Computed values

Within PET-OMat-S (machine-learned potential), Pb2SnSTe2 in Cm is found to have a volume of 32.4 A^3/atom.

Experiment gives IrSn (P63/mmc) a volume of 19.05 Å³/atom (diffraction). NiAs-type IrSn in P63/mmc was studied in PBE, where its volume equals 19.8 A^3/atom.